{"compound": "FeCu2Ga", "space_group": "Fm-3m", "system": "at 6 GPa", "method": "GGA-PBEsol", "calculated bandgap [eV]": 0.0}
{"compound": "FeNi3", "space_group": "I4/mmm", "measured": "FeNi3 (Pm-3m): ordered moment = 2.75 μB (for Fe, neutron diffraction)", "method": "GGA-PBEsol", "elastic constant C12 [GPa]": 183.0, "elastic constant C13 [GPa]": 180.2, "elastic constant C33 [GPa]": 312.3, "elastic constant C44 [GPa]": 147.9, "highest spin moment of any atom [Bohr magnetons]": 2.781, "polycrystalline Poisson's ratio ν (Hill average)": 0.294}
{"compound": "Ge2BiNbO6", "space_group": "No. 146", "system": "in the unit cell of Sn2BiNbO6", "method": "HSE", "calculated bandgap [eV]": 2.9}
{"compound": "CsCl-type CoSi", "space_group": "Pm-3m", "system": "+0.5% uniaxial strain along [111]", "method": "r²SCAN", "net magnetization [μB per atom]": 0.5}
{"compound": "C2H6Zn", "space_group": "No. 14", "system": "external pressure of 4 GPa", "method": "r2SCAN+D4", "conduction-band effective mass [m_0]": 0.86}
{"compound": "PbCoS2", "space_group": "No. 129", "method": "PET-OMat-S (machine-learned potential)", "E_form [eV atom⁻¹]": -0.3}
{"compound": "La3Au3Al4Ga2", "space_group": "No. 8", "system": "under +5.4% shear between [001] and [010]", "method": "GGA-PBEsol", "calculated bandgap [eV]": 0.0}
{"compound": "Cs2KRuC6N6", "space_group": "Fm-3m", "method": "AM05", "net magnetization [μB per atom]": 0.1}